Calculated properties

We ran r2SCAN+rVV10 on B2O3 (P4_12_12, tetragonal) and found that its average volume per atom is 14 Å³/atom. When B2O3 (P3121) is measured, the volume is 9.05 Å³/atom (diffraction).

When KLiPdAs2 (Cmcm, orthorhombic) is calculated with evGW0, the calculated VBM–CBM gap is 0.7 eV.

We ran HSE06+D3 on AgHgNO3 (P-6m2) and found that its calculated smallest valence-to-conduction band separation at the same k-point is 2.96 eV, its volumetric mass density is 6.76 g/cc and its E_hull (compound itself excluded from the hull) is 134 meV/atom.

When ZrRuSb (F-43m) (compare: mixture) is calculated with DFT (PBEsol), the V_PBEsol is 20.53 Å³/atom and the PBEsol formation enthalpy ΔHf at 0 K is -0.567 eV per atom.